DFT results

PtNaAsSeS [P2₁]; HSE; calculated band gap: 2.25 eV
ZnBe2N2 [P-3m1]; HSE; calculated band gap: 4.67 eV
KCs₂ [P4₂/mnm]; r²SCAN; calculated band gap: 0.00 eV
NaSrPaZrO6 [P-1]; HSE; calculated band gap: 5.31 eV
Rb₂SiO₃ [Cmce]; HSE; calculated band gap: 5.02 eV
Zr₅MgBa₂₄O₃₆ [P1̄]; r2SCAN0; calculated band gap: 2.57 eV
CaBa₂O₂I₂ [I4/mmm]; DD-r2SCANH with spin-orbit coupling; calculated band gap: 5.47 eV
layered perovskite Ti₂Ca₃O₇; HSE; calculated band gap: 4.06 eV [experiment: band gap 3.94 eV (single crystal, 300 K, optical absorption)]
PdF2 [Pbca]; HSE; calculated band gap: 2.88 eV
SnS [Pca21]; G0W0 with spin-orbit coupling; calculated band gap: 1.39 eV [experiment: SnS (phase not stated): band gap 1.1 eV (indirect, bulk)]
ScP [F4̄3m]; HSE06+D3; calculated band gap: 2.38 eV [experiment: ScP (Fm-3m): band gap 1.1 eV]
TaMgLiO₄ [P4₁22]; G0W0 with spin-orbit coupling; calculated band gap: 7.08 eV